Calculated properties

O3Tl2 (Ia-3, cubic)
functional: DFT-HSE06
theoretical band gap: 0.26 eV
measured: band gap 1.4 eV

C2O (Cmcm, orthorhombic)
functional: r2SCAN+D4
theoretical band gap: 1.95 eV

Fe2O6W (P42/mnm, tetragonal)
functional: DFT-HSE06
theoretical band gap: 3.23 eV

C4H4N8 (P21/c, monoclinic)
functional: DFT-HSE06
theoretical band gap: 4.10 eV

MoN6Zr5 (C2/m, monoclinic)
functional: DFT-r2SCAN
theoretical band gap: 0.00 eV

monoclinic Ga2Se3
functional: HSEsol
theoretical band gap: 2.10 eV
measured: band gap 2.04 eV (β, 77 K, indirect, electroabsorption)

Ba24O72Pt3SiTi20 (P3m1, trigonal)
functional: DFT-HSE06
theoretical band gap: 3.49 eV

BiLiS2 (R-3m, rhombohedral)
functional: QSGW
theoretical band gap: 2.34 eV

Cl6Pb2Sr (Pnma, orthorhombic)
functional: DFT-HSE06
theoretical band gap: 5.05 eV

stannite Cu2CdSiTe4 (I-42m), start: HSE06
functional: GW (G0W0 from HSE06)
theoretical band gap: 1.35 eV

Cl16K8Pb3Sr (C2/m, monoclinic)
functional: DD-r2SCANH with spin-orbit coupling
theoretical band gap: 5.57 eV

MgNi2Sb (Fm-3m)
functional: DFT (LDA)
theoretical band gap: 0.00 eV

Na6Se7Si2 (C2/c, monoclinic)
functional: DFT-r2SCAN
theoretical band gap: 2.86 eV

CdF48Mn23 (P1, triclinic)
functional: r2SCAN+U
theoretical band gap: 3.44 eV

olivine S4Tm2Zn
functional: DFT-HSE06
remark: 4f levels left out
theoretical band gap: 3.37 eV
measured: band gap 3.6 eV (olivine type)

La2O9Si3 (P63/m, hexagonal)
functional: DD-r2SCANH with spin-orbit coupling
theoretical band gap: 7.86 eV

BeCd3Te4 (P-43m, cubic)
functional: DD-r2SCANH with spin-orbit coupling
theoretical band gap: 2.14 eV

CdSe3Zn2 (Cc, monoclinic)
functional: DFT-HSE06
theoretical band gap: 2.02 eV

Ag2HgS3SeSi (Cm, monoclinic)
functional: DFT-HSE06
theoretical band gap: 1.41 eV

CsF4IO (Pnma, orthorhombic)
functional: HSE06 with spin-orbit coupling
theoretical band gap: 6.49 eV

Ca2NO3P (Pnma, orthorhombic)
functional: DFT-HSE06
theoretical band gap: 5.42 eV

Cd5Se4Te (I-4, tetragonal)
functional: DFT-HSE06
theoretical band gap: 1.49 eV
measured: CdSe0.8Te0.2 (alloy, P63mc): band gap 1.56 eV (film, optical absorption)

In26AlP27 (F-43m)
functional: DFT-HSE06
theoretical band gap: 1.51 eV

spinel MgSc2Se4
functional: DD-r2SCANH with spin-orbit coupling
theoretical band gap: 2.28 eV
measured: optical gap 2.3 eV (a weak edge, below a stronger one near 2.8 eV, at 295 K, from a Tauc plot of absorption, on a powder)

AsInSe (C2/m, monoclinic)
functional: DFT-HSE06
theoretical band gap: 0.76 eV

STi (P4/nmm, tetragonal)
functional: DFT-r2SCAN
theoretical band gap: 0.00 eV

CdCu2S3SeSi (Cm, monoclinic)
functional: DFT-HSE06
theoretical band gap: 2.10 eV

ScO2 (C2/m)
functional: evGW0
theoretical band gap: 6.42 eV

K3Nb6SBr17 (C2/c)
functional: r2SCAN+rVV10
theoretical band gap: 0.54 eV

Pb8Ti7GeO24 (Pm-3m)
functional: DFT-HSE06
theoretical band gap: 2.71 eV

Ba8Bi8CdIn8O48Sr7 (P1, triclinic)
functional: DFT-HSE06
theoretical band gap: 1.89 eV

C4Hf7N16Ti (P3m1, trigonal)
functional: r2SCANh
theoretical band gap: 3.21 eV